{"compound": "SnF4", "space_group": "I4/mmm, no. 139", "method": "PBE+D3(BJ)", "volume [Å³ per atom]": 13.9, "experiment": "volume = 13.01 Å³/atom (diffraction)"}
{"compound": "TaWMo2", "space_group": "Cmm2", "method": "DFT-PBEsol", "energy of formation [eV per atom]": -0.07}
{"compound": "Cs2AuSbCl6", "space_group": "Fm-3m", "method": "DFT-HSE06", "calculated smallest direct gap [eV]": 2.315}
{"compound": "GaBAs2", "space_group": "P-4m2, no. 115", "method": "DFT-PBEsol", "shear modulus (Hill average) [GPa]": 67.15, "Young's modulus (Hill average) [GPa]": 163.5, "elastic constant C11 [GPa]": 192.9, "elastic constant C12 [GPa]": 28.68, "elastic constant C13 [GPa]": 61.18}